[r2SCAN with the RPA's correction] MgTiN2 (magnesium titanium nitride) in R-3m, V_N^{0} defect: energy of a vacancy of N with the RPA's correction = 2.64 eV
[r2SCAN+rVV10] HgZn2S3 (mercury zinc sulfide) in Imm2, (100) slab: surface energy = 0.6 J/m²
[the study of doping limits (r2SCAN+rVV10, against HSE06's band edges)] CuZn2GaTe4 (copper zinc gallium telluride) in I-42m: n-type doping limit below the conduction-band bottom = 0.907 eV, p-type doping limit above the valence-band top = 0.05 eV
[r2SCAN] NbW4 in I4/m: shear modulus = 133 GPa, Young's modulus = 346 GPa
[r2SCAN] Ba3SrSb2O9 in P-1: calculated least direct gap = 4.23 eV
[r2SCAN+D4] α-GeTe(01-15): surface energy = 0.3 J/m²
[r2SCAN+rVV10] YIn2Te4 (yttrium indium telluride) in R-3m: magnetic moment = 0.0 μB per atom
[a hybrid's calculation of manganese's light (HSE06 ΔSCF on r2SCAN+U's structure, scaled to measurement)] Mg6SiO8 in Fm-3m: energy of Mn²⁺'s emission = 1.583 eV
[r2SCAN] Fe5IrSi2 in P-4m2: formation energy = -0.3 eV per atom
[the study of doping limits (r2SCAN+rVV10, against HSE06's band edges)] BiScS3 (bismuth scandium sulfide) in R3c: n-type doping limit below the conduction-band bottom = 0.84 eV, p-type doping limit above the valence-band top = 0.23 eV
[RPBE] FeIr5 in Cmmm, (131) surface: adsorption energy of H by RPBE = -0.48 eV, adsorption energy of O by RPBE = 0.50 eV, adsorption energy of H less that of O by RPBE = -0.98 eV
[r2SCAN+rVV10] BaLa2O4 in Fd-3m: mean linear thermal expansion at 300 K in the full quasi-harmonic approximation by r2SCAN = 6.7 10⁻⁶/K, share of the positive part of the expansion at 300 K that modes with a negative Grüneisen parameter cancel, by r2SCAN = 18 %